* ZnPbTe2, 2D sheet: r2SCAN (remark: doubtful) VBM depth below vacuum 5.77 eV
* TaGdNaKO5 (P4/nmm, #129), (100) surface plane, 11.3 Å thick: HSE06 VBM depth below vacuum 4.88 eV
* TiCs2F4Cl2 (C2/m, #12), (010) surface plane, 13.7 Å thick: LDA VBM depth below vacuum 7.31 eV
* Ga3InN2As2 (R3m, #160), (11-20) surface plane, 9.1 Å thick: PBEsol VBM depth below vacuum 4.65 eV
* Mo2SSeTe2 (C2/m, #12), 2D sheet, 1-layer slab: LDA (remark: doubtful) VBM depth below vacuum 5.74 eV
* MnK2I5 (I4mm, #107), (100) surface plane, 12.5 Å thick: r2SCAN VBM depth below vacuum 6.14 eV
* Sr3CoC3N3 (P63/m), (0001) surface, 5.3 Å film: r2SCAN+rVV10 VBM depth below vacuum 2.31 eV
* Zn2SrF6 (C2/m, #12), (010) surface plane, 8.0 Å thick: r2SCAN+SOC VBM depth below vacuum 7.65 eV
* AlInScN3 (C2/c, #15), (010) surface plane, 14.0 Å thick: HISS VBM depth below vacuum 5.36 eV
* SnTi2ZrSe8, neutral Se vacancy (V(Se)) (next to 1 Sn and 2 Ti) in a sheet, 24-atom simulation cell: LAK (remark: doubtful) VBM depth below vacuum 5.76 eV
* Al5PAsSb3 (R3m, #160), (11-20) surface plane, 8.4 Å thick: rVV10 VBM depth below vacuum 5.15 eV
* TeSe2, S substituting for Se in a sheet, 1 in 24: HISS VBM depth below vacuum 5.93 eV
* Rb4CsF5 (C2/m, #12), (010) surface plane, 6.0 Å thick: HSE06 VBM depth below vacuum 6.37 eV
* MoFr2OCl5 (I4mm, #107), (100) surface plane, 7.3 Å thick: HSEsol VBM depth below vacuum 6.68 eV
* yttrium fluoride (YF3) (P-3c1, #165), (0001) surface plane, 10.4 Å thick: HSE06 VBM depth below vacuum 10.32 eV
* copper germanate (CuGeO3) (C2/m, #12), 2D sheet, 1-layer slab: rVV10 (remark: not the ground state) VBM depth below vacuum 6.64 eV
* CaK2Br4 (C2/m, #12), (100) surface plane, 12.2 Å thick: GAM VBM depth below vacuum 6.02 eV
* InSeO3F (P-1, #2), (100) surface plane, 8.2 Å thick: r2SCAN VBM depth below vacuum 7.94 eV
* K2HOCl (P2_1/m, #11), (100) surface plane, 12.1 Å thick: r2SCAN VBM depth below vacuum 4.66 eV
* β-beryllium nitride, (10-10) surface plane, 7.4 Å thick: PBEsol VBM depth below vacuum 5.10 eV
* Ga3PAs2 (Cmc2_1, #36), (010) surface plane, 10.2 Å thick: r2SCAN VBM depth below vacuum 5.13 eV
* LiEuO2 (Pnma), (100) surface, 5.6 Å film: r2SCAN VBM depth below vacuum 4.25 eV
* Pb4S3Se (P2_1/m, #11), (100) surface plane, 7.9 Å thick: PBEsol VBM depth below vacuum 4.58 eV
* Cd4NaP3 (R-3m, #166), (11-20) surface plane, 6.5 Å thick: TM VBM depth below vacuum 4.66 eV
* Cd5SeTe4 (I-4m2, #119), (100) surface plane, 9.1 Å thick: HSE03 VBM depth below vacuum 5.72 eV
* TlHgCsCl6 (P312, #149), (11-20) surface plane, 13.7 Å thick: r2SCAN VBM depth below vacuum 7.68 eV
* Ca2SF2, (11-20) thin film, about 10 Å thick, orientation given in the ordered crystal's axes, with lead in place of the outermost calcium: WC VBM depth below vacuum 4.99 eV
* InNiRbCl6 (P312, #149), (11-20) surface plane, 6.3 Å thick: SOGGA VBM depth below vacuum 6.31 eV
* germanium monosulfide (GeS) (P6_3mc, #186), 2D sheet, 1-layer slab: HSE06 (remark: doubtful) VBM depth below vacuum 7.16 eV [measured: GeS (orthorhombic layered, Pnma): ionisation energy = 5.74 eV (XPS)]
* AlGa5N3Sb3 (Cm, #8), (010) surface plane, 11.1 Å thick: TASK VBM depth below vacuum 4.87 eV
* Zn2BeSTe2 (P6_3mc, #186), (10-10) surface plane, 6.9 Å thick: HSE06 VBM depth below vacuum 5.58 eV
* Fr2SnI4, (100) film, about 9 Å thick (on the ordered crystal's own axes): PBEsol VBM depth below vacuum 4.63 eV